DFT results

Formula, Space group, Case, Method, Remark, Result, experiment
Ga4AlPAs4, Cm, "neutral P on the As site (site 1 of 4), supercell of 30 atoms", revPBE+D3(BJ), -, calculated largest E_g near the Fermi energy 1.118 eV; calculated gap between the highest occupied and lowest unoccupied levels 1.118 eV, -
GeBi2Te4, -, "Cd-on-Bi substitution in a sheet, biaxial ε_∥ = +1%, doping level 1 in 8", HSE06, -, calculated largest E_g near the Fermi energy 1.072 eV; calculated gap between the highest occupied and lowest unoccupied levels 0.000 eV, -
Na2SiO3, Cmc21, "Zn substituting for Na, 25% Zn", PBEsol, -, calculated largest E_g near the Fermi energy 2.409 eV; calculated gap between the highest occupied and lowest unoccupied levels 0.000 eV, -
CdHg2ZnTe4, I-4, -, r2SCAN, -, calculated largest E_g near the Fermi energy 0.414 eV; calculated gap between the highest occupied and lowest unoccupied levels 0.414 eV, -
galaxite (MnAl2O4), -, "Fe-on-Mn substitution, 1-in-8 replacement", PBE, -, calculated largest E_g near the Fermi energy 1.377 eV; calculated gap between the highest occupied and lowest unoccupied levels 0.000 eV, -
Hg2Zn3S5, Cm, "P-on-S substitution (site 2 of 5), 1-in-15 replacement", r2SCAN, -, calculated largest E_g near the Fermi energy 0.765 eV; calculated gap between the highest occupied and lowest unoccupied levels 0.000 eV, -
YAlO3, R32, -, HSE06, -, calculated largest E_g near the Fermi energy 5.869 eV; calculated gap between the highest occupied and lowest unoccupied levels 5.869 eV, -
Ga3PAs2, P3m1, -0.75% biaxial strain in the (0001) plane ({111} of the parent cubic lattice), PBEsol, -, calculated largest E_g near the Fermi energy 0.521 eV; calculated gap between the highest occupied and lowest unoccupied levels 0.521 eV, -
LiAg2Br3, P2/m, "Ni-on-Ag substitution (site 2 of 3), 1-in-8 replacement", HSE03, "doubtful: the step to a band edge, which was taken from another method's bands, may not hold here", calculated largest E_g near the Fermi energy 0.758 eV; calculated gap between the highest occupied and lowest unoccupied levels 0.758 eV, -
YScInN3, P3m1, "neutral Y vacancy, 24-atom cell", PBEsol, -, calculated largest E_g near the Fermi energy 1.479 eV; calculated gap between the highest occupied and lowest unoccupied levels 0.000 eV, -
CsCuO, Cmcm, "F-on-O substitution, 25% F-doped", PBE, -, calculated largest E_g near the Fermi energy 0.724 eV; calculated gap between the highest occupied and lowest unoccupied levels 0.000 eV, -
Si7Ge, Cm, "neutral Si on the Ge site, supercell of 32 atoms", PBE, -, calculated largest E_g near the Fermi energy 0.419 eV; calculated gap between the highest occupied and lowest unoccupied levels 0.419 eV, -
magnesite (MgCO3), R-3c, "B-on-C substitution, 12.5% B-doped", HSE06@PBE, -, calculated largest E_g near the Fermi energy 5.802 eV; calculated gap between the highest occupied and lowest unoccupied levels 1.180 eV; total spin moment m_s of the cell 1 μB; highest spin magnetic moment among all atomic sites 0.156 μB, -
SiC, P3m1, "B-on-C substitution (site 3 of 5), 5% B-doped", GFN1-xTB (tight binding), -, calculated largest E_g near the Fermi energy 1.669 eV; calculated gap between the highest occupied and lowest unoccupied levels 0.000 eV, undoped SiC (6H): band gap 3.02 eV (at low temperature)
cubic BaZrO3, Pm-3m, -, PBE, -, calculated largest E_g near the Fermi energy 3.246 eV; calculated gap between the highest occupied and lowest unoccupied levels 3.246 eV, band gap 5.3 eV (cubic perovskite)
YSc4InN6, Cm, -, PBE, -, calculated largest E_g near the Fermi energy 0.693 eV; calculated gap between the highest occupied and lowest unoccupied levels 0.693 eV, -
RbNaH2O2, Pm, -, HSE06@PBE, -, calculated largest E_g near the Fermi energy 4.312 eV; calculated gap between the highest occupied and lowest unoccupied levels 4.312 eV, -
beta-LiGaO2, -, -, HSE06, -, calculated largest E_g near the Fermi energy 5.047 eV; calculated gap between the highest occupied and lowest unoccupied levels 5.047 eV, "optical gap 5.6 eV (at an unstated temperature, on a sample made by ion exchange)"
α-cristobalite SiO2, P43212, -, PBE, -, calculated largest E_g near the Fermi energy 5.558 eV; calculated gap between the highest occupied and lowest unoccupied levels 5.558 eV, "SiO2 (α-quartz, P3121): band gap 8.9 eV"
wurtzite AlN, P63mc, -, PBE0, -, calculated largest E_g near the Fermi energy 6.373 eV; calculated gap between the highest occupied and lowest unoccupied levels 6.373 eV, "band gap 6.02 eV (wurtzite, 298 K)"
2H-WSe2, -, biaxially strained by -0.5% in the (0001) plane, PBE+D3(BJ), -, calculated largest E_g near the Fermi energy 0.876 eV; calculated gap between the highest occupied and lowest unoccupied levels 0.876 eV, "unstrained WSe2 (P63/mmc): band gap 1.16 eV (single crystal, indirect, photocurrent spectroscopy)"
GeSi3, R3m, +4.5% biaxial strain in the (0001) plane ({111} of the parent cubic lattice), r2SCAN, -, calculated largest E_g near the Fermi energy 0.280 eV; calculated gap between the highest occupied and lowest unoccupied levels 0.280 eV, -
Bi3V3N8, Pm, "Sn substituting for V (site 3 of 3), 1 in 6", r2SCAN, -, calculated largest E_g near the Fermi energy 0.883 eV; calculated gap between the highest occupied and lowest unoccupied levels 0.000 eV, -
MgCdSi2As4, I-4, -, mBJ, -, calculated largest E_g near the Fermi energy 1.932 eV; calculated gap between the highest occupied and lowest unoccupied levels 1.932 eV, -